Calculated properties

cubic copper(I) tetracyanoborate (CuBC4N4) in P-43m, #215, Br-on-N substitution (Br(N)), 1 in 16 by r2SCAN (remark: doubtful) → theoretical max. energy gap near E_F 1.762 eV
hexagonal TiSiC2 in P6_3mc, #186, In-on-Si substitution (In(Si)), 1 in 8 by r2SCAN → theoretical max. energy gap near E_F 1.072 eV, theoretical E_LUMO − E_HOMO 0.000 eV
orthorhombic lanthanum gallium oxide in Pnma, #62 by WC → theoretical max. energy gap near E_F 3.522 eV, theoretical E_LUMO − E_HOMO 3.522 eV [observed: band gap 4.4 eV (orthorhombic perovskite)]
rhombohedral Ga7Te10 in R32, #155, Cd-on-Te substitution (Cd(Te)) (site 1 of 5), 1 in 20 by HSE06 → theoretical max. energy gap near E_F 0.697 eV, theoretical E_LUMO − E_HOMO 0.000 eV
monoclinic Li5CuO4 in C2/m, #12, neutral vacancy on the Li sublattice (V(Li)) (site 2 of 3), 40-atom cell by HISS → theoretical max. energy gap near E_F 2.208 eV, total magnetic moment per cell 1 μB, largest on-site spin moment 0.290 μB
monoclinic Ga6AlN7 in Cm, #8, neutral vacancy on the N sublattice (V(N)) (site 5 of 7), 28-atom cell by HSE06 → theoretical max. energy gap near E_F 2.568 eV, theoretical E_LUMO − E_HOMO 0.000 eV
trigonal BaGeOsO6 in P312, #149, neutral Cu interstitial (Cu(i)), 27-atom cell by HSE06 → theoretical max. energy gap near E_F 0.574 eV, theoretical E_LUMO − E_HOMO 0.559 eV, total magnetic moment per cell 3 μB
orthorhombic InAl2As3 in Pmn2_1, #31, Ga-on-In substitution (Ga(In)), 1 in 4 by HSE12s → theoretical max. energy gap near E_F 1.766 eV, theoretical E_LUMO − E_HOMO 1.766 eV
orthorhombic GaAl7As8 in Amm2, #38 by DD-r2SCANH → theoretical max. energy gap near E_F 2.347 eV, theoretical E_LUMO − E_HOMO 2.347 eV
orthorhombic CsLiFeS2 in Cmme, #67, Br-on-S substitution (Br(S)), 1 in 12 by r2SCAN+rVV10 → theoretical max. energy gap near E_F 0.749 eV, theoretical E_LUMO − E_HOMO 0.749 eV
BeGePAs in I212121, neutral Ge-on-P antisite, 64-atom cell by r2SCAN → theoretical max. energy gap near E_F 0.779 eV, theoretical E_LUMO − E_HOMO 0.000 eV
orthorhombic KGaSb4 in Pnma, #62 by HSE06 → theoretical max. energy gap near E_F 0.749 eV, theoretical E_LUMO − E_HOMO 0.749 eV
wurtz-stannite MgCu2SiS4 by DD-RSH-CAM → theoretical max. energy gap near E_F 3.755 eV, theoretical E_LUMO − E_HOMO 3.755 eV [observed: band gap 3.2 eV (orthorhombic)]
β-zinc diphosphide in P2_1/c, #14 by DD-r2SCANH → theoretical max. energy gap near E_F 1.551 eV, theoretical E_LUMO − E_HOMO 1.551 eV [observed: band gap 1.6 eV (black modification (type 2), single crystal, 2 K, from D exciton series, E perpendicular to c)]
monoclinic SrPbTi2O6 in C2/m, #12, neutral vacancy on the Ti sublattice (V(Ti)) (site 2 of 2), 40-atom cell by r2SCAN+rVV10 → theoretical max. energy gap near E_F 1.710 eV, theoretical E_LUMO − E_HOMO 1.710 eV [observed: Pb0.5Sr0.5TiO3 (alloy): optical gap 3.55 eV (film)]
CdI2, Hg substituting for Cd in a sheet, 1 in 16 by optPBE-vdW → theoretical max. energy gap near E_F 1.891 eV, theoretical E_LUMO − E_HOMO 1.891 eV
tetragonal Sr5Bi2O2 in P4/mmm, #123, Ca-on-Sr substitution (Ca(Sr)) (14-fold site), 1 in 20 by PBE0 → theoretical max. energy gap near E_F 1.919 eV, theoretical E_LUMO − E_HOMO 1.919 eV
wurtzite cadmium(II) selenide in P6_3mc, #186, vanadium-on-Cd substitution, 1 in 18 by DD-RSH-CAM (remark: doubtful) → theoretical max. energy gap near E_F 1.451 eV [observed: undoped CdSe (P63mc): band gap 1.7 eV (300 K)]
orthorhombic In7GaP4As4 in Pmm2, #25, neutral P antisite on the As site (P(As)) (next to 4 In), 32-atom cell by r2SCAN+D3(BJ)-ATM → theoretical max. energy gap near E_F 0.679 eV, theoretical E_LUMO − E_HOMO 0.679 eV
triclinic ZnCrPO5 in P-1, #2, Au-on-Zn substitution (Au(Zn)), 1 in 4 by HSE06 → theoretical max. energy gap near E_F 1.974 eV, theoretical E_LUMO − E_HOMO 1.170 eV, total magnetic moment per cell 1 μB, largest on-site spin moment 2.511 μB
trigonal Li2PdBr6 in P-31m, #162, neutral Li antisite on the Br site (Li(Br)), 27-atom cell by HISS (remark: doubtful) → theoretical max. energy gap near E_F 1.741 eV
H2Ti6O13 in C2/m by HSE06 → theoretical max. energy gap near E_F 4.682 eV, theoretical E_LUMO − E_HOMO 4.682 eV
tetragonal strontium titanium trioxide in I4/mcm, #140, Li-on-Ti substitution (Li(Ti)), 1 in 8 by PBEsol (remark: doubtful: the moment doesn't fit the electron count, so bands are partly filled on this k-mesh) → theoretical max. energy gap near E_F 1.980 eV, theoretical E_LUMO − E_HOMO 0.000 eV [observed: undoped SrTiO3 (perovskite, I4/mcm): band gap 3.26 eV (single crystal, 3 K, optical absorption)]
wolframite-type GaTaO4 in P2/c, S substituting for O (next to 1 Ga and 2 Ta), 12.5% S by r2SCAN+D3(BJ) → theoretical max. energy gap near E_F 2.240 eV, theoretical E_LUMO − E_HOMO 2.240 eV [observed: undoped GaTaO4 (P2/c): band gap 4.61 eV (powder, diffuse reflectance)]